First-principles data

Compound	Space group	Case	observed	Theory	Remark	Result
TiAl5TaFe2	Cm	-	-	r2SCAN	-	avg. NN distance at the Fe site (8 neighbors) 2.567 angstrom
Sc-Pd-Pb compound Sc2Pd2Pb	P4/mbm	under biaxial strain of -3% in the (110) plane	-	HSE06	-	computed band gap 0.00 eV
Mo-Co compound Mo7Co6	R-3m	+1.5% strain applied along the [1-100] axis	-	HSE06	-	D(E) averaged from about 0.4 eV below to about 0.4 eV above EF 0.578 states/eV per atom; strain energy Es 2.525 meV atom⁻¹; uniaxial stress (+ tensile, − compressive) 3.758 GPa
InGaAl4Sb4P2	Cm	-	-	r2SCAN	-	hole conductivity effective mass (directional harmonic mean) 0.173 mₑ
C8H6I4	P-1	-	-	rVV10	-	computed band gap 2.20 eV
C2H6Zn	P21/c	external pressure of 2 GPa	-	HSE06+D3	-	computed lowest direct bandgap 5.683 eV
CTe2	P42/mnm	external pressure of 1.5 GPa	-	HSE06+D3(BJ)	-	effective mass of electrons 0.46 mₑ
VMo2NbO8 (vanadium molybdenum niobium oxide)	P2/m	-	-	r2SCAN	-	distance from oxygen to the closest atom in its first coordination shell 1.918 angstrom; first-shell O bond distance (max.) 2.042 angstrom
MgCdPbHgSe4	I-4	external pressure of 3 GPa	-	HSE06	-	relative change in volume ΔV/V0 -5.732 %
Tl2NbO3F	I4mm	-	-	SevenNet-0 (machine-learned potential)	-	frequency of the lowest Γ-point optical mode (negative values denote imaginary frequencies) -79.68 cm⁻¹
Cu4Ag2PdIn3Sn2	Pm	+1% strain applied along the [001] axis	-	r2SCAN	-	D(E) averaged from about 0.4 eV below to about 0.4 eV above EF 0.339 states/eV per atom; strain energy Es 0.118 meV atom⁻¹; uniaxial stress (+ tensile, − compressive) 0.445 GPa
NbRu2Al6	Fmmm	-	-	PBEsol+DMFT	-	max. long-lived d moment (PM state) 0.682 μ_B; largest equal-time local magnetic moment of any d shell 1.854 μ_B; quasiparticle mass enhancement factor m*/mb 1.360
Ba2BiTaO6 (barium bismuth tantalum oxide)	C2/m	-	Ba2BiTaO6 (R-3): band gap = 3.2 eV (film, 40 nm, optical absorption)	HSE06@PBE	-	computed band gap 3.54 eV
Mg2IrZnO6 (magnesium iridium zinc oxide)	R3	shear strain of +1.5% between the [11-20] and [0001] directions	-	PBEsol	-	D(E) averaged from about 0.2 eV below to about 0.2 eV above EF 0.700 states/eV per atom; strain energy Es 0.364 meV atom⁻¹; σ_shear 0.687 GPa
IrTeBr	C2/m	-	-	r²SCAN+D3(BJ)	-	effective mass of electrons 0.47 mₑ
RbK2Cu3P2 (rubidium potassium copper phosphide)	R-3m	ε = +2.25% along [11-20], all other strain components zero	-	r²SCAN+rVV10	doubtful	effective mass of electrons 0.40 mₑ
C22Cl14	C2/m	-	-	SCAN+rVV10	doubtful: it includes the strain energy of another functional's geometry	formation energy 0.02 eV per atom
C16H6S6	C2/c	-	-	rVV10	doubtful	effective mass of electrons 2.82 mₑ
In3Al2NSb4	C2	-	-	PBEsol	-	optical reflectivity at a wavelength of 589 nm 44.28 %; optical constant n at 589 nm 4.386; imaginary refractive index (589 nm) 1.574; optical constant n at 193 nm 0.854; imaginary refractive index (193 nm) 2.165
Ag2CoSiTe4	I-42m	under biaxial strain of +2.4% in the (001) plane	-	vdW-DF-cx	-	D(E) averaged from about 0.2 eV below to about 0.2 eV above EF 0.551 states/eV per atom; spin polarisation near the Fermi level -63.81 %; maximum local spin moment 2.185 μ_B
CaLu2O4 (calcium lutetium oxide)	Fd-3m	-	-	PBEsol	-	frequency of the lowest Γ-point optical mode (negative values denote imaginary frequencies) 71.07 cm⁻¹
Ruddlesden–Popper Sr3V2O7	I4/mmm	-	-	MS-B86bl	-	D(E) averaged from about 0.4 eV below to about 0.4 eV above EF 0.323 states/eV per atom; spin polarisation near the Fermi level 91.50 %; maximum local spin moment 1.013 μ_B
Sc2InAgSe4 (scandium indium silver selenide)	P2/m	-	-	HSE06	-	computed lowest direct bandgap 0.650 eV
Sc2MoO6 (scandium molybdenum oxide)	I-42m	-	-	WC	-	elastic constant C13 119.8 GPa; elastic constant C33 258.2 GPa; elastic constant C44 51.06 GPa; Poisson's ratio νH in the Hill approximation 0.347; longitudinal sound speed in the polycrystalline material 7.345 km/s; isotropic aggregate VS 3.554 km/s
TaNbVWTe8	Cm	+4.5% biaxial strain in the (100) plane	-	rVV10	-	D(E) averaged from about 0.4 eV below to about 0.4 eV above EF 0.640 states/eV per atom; spin polarisation near the Fermi level -8.37 %; maximum local spin moment 1.405 μ_B; strain energy Es 36.17 meV atom⁻¹; mean biaxial stress (tension positive) 4.478 GPa
Zr2Sn2S5Se3	P3m1	external pressure of 2 GPa	-	HSE06+D3	-	a 3.671 angstrom; c 23.32 angstrom; mass per unit volume 4.984 g/cc; ⟨dNN⟩ 2.579 angstrom; distance from selenium to the closest atom in its first coordination shell 2.651 angstrom; first-shell Se bond distance (max.) 2.670 angstrom
ordered GaTe0.25S0.75	C2/m	P1 ordered phase, 50% dissimilar pairs	-	r²SCAN+D3(BJ)	-	computed band gap 1.38 eV
Ta3Ir4Ag	P4/mmm	-	-	SOGGA	-	D(E) averaged from about 0.2 eV below to about 0.2 eV above EF 0.875 states/eV per atom
Mo-Ir-Ag-Pt compound Mo2IrAg2Pt3	Pmm2	-1% strain applied along the [001] axis	-	r2SCAN	-	D(E) averaged from about 0.2 eV below to about 0.2 eV above EF 0.890 states/eV per atom; strain energy Es 1.131 meV atom⁻¹; uniaxial stress (+ tensile, − compressive) -2.424 GPa
AuSbO2	C2/m	-	-	r2SCAN	-	hole conductivity effective mass (directional harmonic mean) 1.700 mₑ
TiVPtTe6 (titanium vanadium platinum telluride)	Cm	-	-	r²SCAN+D3(BJ)	-	D(E) averaged from about 0.2 eV below to about 0.2 eV above EF 0.320 states/eV per atom; spin polarisation near the Fermi level 17.85 %; maximum local spin moment 1.831 μ_B
Au-Zn-Ga compound Au2Zn3Ga3	R32	-	-	r2SCAN	-	cell volume per atom 15.9 Å^3/atom